Calculated properties

We ran DFT (PBEsol) on KInH₂O₂ in Pm, #6 and found that its average of the 9 shortest interatomic distances from the In site is 2.673 angstrom. We ran MACE-MPA-0 (machine-learned potential) on PdCuCo4 in P4/mmm and found that its lowest Γ-point phonon frequency excluding acoustic modes (imaginary reported as negative) is -115.4 1/cm. Measurements on KTaO3 (cubic perovskite, Pm-3m) find a highest zone-centre phonon of 838 cm⁻¹ (232 K, infrared reflectance). We ran DFT (PBE) on KTO in R3̄, #148 (remark: without LO-TO splitting) and found that its highest-frequency Γ mode without LO–TO splitting is 763 1/cm. Experiment gives unstrained H2CdO2 (Cm) a volume of 9.85 Å³/atom (diffraction). When gamma-H₂CdO₂ (+2% axial strain in the [100] direction) is calculated with PET-OMAD-S (machine-learned potential), the volume per atom is 9.8 Å3/atom.